{"formula": "CdI2-type MgI2", "sg": "P-3m1", "case": "+1.12% shear strain between [1-100] and [11-20]", "xc": "GW (G0W0@LDA)", "computed lowest direct bandgap [eV]": 5.265}
{"formula": "NaSbBr4", "case": "2D sheet", "xc": "DFT-HSE06", "computed lowest direct bandgap [eV]": 2.927}
{"formula": "GeSe2", "sg": "Fdd2", "xc": "HSE06@PBE", "computed lowest direct bandgap [eV]": 2.257, "experimental value": "GeSe2 (P21/c): band gap 2.74 eV (at an unstated temperature)"}
{"formula": "ordered In0.75Al0.125Ga0.125Se", "sg": "Amm2", "case": "in the In6AlGaTe8 lattice", "xc": "rSCAN", "computed lowest direct bandgap [eV]": 1.243}
{"formula": "cristobalite-type BAsO4", "xc": "DFT-PBEsol", "computed lowest direct bandgap [eV]": 4.843}
{"formula": "Na3BaLuSe4", "sg": "P-43m", "case": "+1.5% uniaxial strain along [001], other dimensions held", "xc": "HSE06@PBE", "computed lowest direct bandgap [eV]": 3.374}
{"formula": "InGaPSb", "sg": "P3m1", "case": "on the lattice of InGaAsSb", "xc": "DFT-r2SCAN", "remark": "doubtful: the gap is so narrow that the bands may be crossed or inverted", "computed lowest direct bandgap [eV]": 0.101}
{"formula": "beta-Si3N4", "case": "starting from the P63 structure", "xc": "DFT-PBEsol", "computed lowest direct bandgap [eV]": 4.311, "experimental value": "Si3N4 (γ, spinel, Fd-3m): band gap 5.05 eV"}